YBi₂O₄Se (#123) / DFT-r2SCAN / formation energy per atom: -1.91 eV per atom
V₁₂RhSi₃ (#47) / DFT-r2SCAN / formation energy per atom: -0.47 eV per atom
Ti₂Ag (#63) / DFT-r2SCAN / formation energy per atom: 0.02 eV per atom [experimental value: Ti2Ag (I4/mmm): formation enthalpy = -6.901 kJ/mol (powder, direct synthesis calorimetry)]
Ti₄CuSnN₂ (#187) / DFT-r2SCAN / formation energy per atom: -1.07 eV per atom